First-principles data

cubic perovskite BZO by r²SCAN => crystallographic density D$_{x}$ 6.18 g/cc, formation energy with respect to competing phases -52 meV atom⁻¹, cohesive energy (E$_{coh}$) 6.85 eV per atom; vs experimental value: density 6.26 g/cm³ (cubic, theoretical (X-ray) density)
(3 1 $\bar{2}$)-oriented HfZr$_{4}$C$_{4}$ surface in #12 by r²SCAN => electron work function 3.37 eV
MnNi$_{6}$Al in #225 by r²SCAN => bulk elastic modulus 192 GPa
Y$_{2}$GaAs in #63 by r²SCAN => crystallographic density D$_{x}$ 5.46 g/cc, formation energy with respect to competing phases 15 meV atom⁻¹, cohesive energy (E$_{coh}$) 4.76 eV per atom, total DOS at the Fermi energy 0.38 per eV per atom
Y$_{3}$Rh in #62 by r²SCAN => V/N 27.3 A^3/atom
gadolinium metal (Gd) in #225 by r²SCAN => max. atomic moment 7.02 μB, spontaneous magnetization 2.49 T; vs experimental value: Gd (P63/mmc): ordered moment 6.44 μB (single crystal, for Gd, local 4f moment by spin density integration, below saturation at unstated measurement temperature, excludes conduction electron polarization, polarized neutron diffraction), saturation magnetisation 2.589 T (0 K)
Mn2FeTi3(PO4)6 in R3 by HSE => calculated E$_{gap}$ 1.21 eV
thortveitite-type YDS by the RPA on the volume (on r²SCAN's orbitals) => V$_{0}$ (RPA) 13.02 A^3/atom; vs experimental value: volume 12.92 Å³/atom (280 K, diffraction)
InAsO3 in R3m by r²SCAN => net magnetic moment μ 0.00 μB/atom
wolframite indium orthotantalate in #13 by r²SCAN => E$_{f}$ -2.63 eV per atom
orthorhombic barium silicide by r²SCAN => net magnetic moment μ 0.00 μB/atom
selenium(IV) oxide (SeO$_{2}$) in #135, (4 0 1) slab by r²SCAN (remark: perhaps lowered by a distortion) => surface formation energy 0.32 J m-2
BaAu3Sb in P4/nmm by r²SCAN => V/N 25.6 A^3/atom
LaCu in Cmcm, no spin by r²SCAN => V/N 24.8 A^3/atom
Ag$_{2}$HgGeSe$_{3}$S in #1 by r²SCAN+rVV10 => crystallographic density D$_{x}$ 6.39 g/cc, formation energy with respect to competing phases 12 meV atom⁻¹, cohesive energy (E$_{coh}$) 3.04 eV per atom
Cu$_{3}$MgFe$_{2}$O$_{8}$ in #166, species: H2O by r²SCAN => negative of the reaction energy for H$_{2}$O uptake 0.78 eV per molecule, first-step H$_{2}$O uptake by mass 4.0 %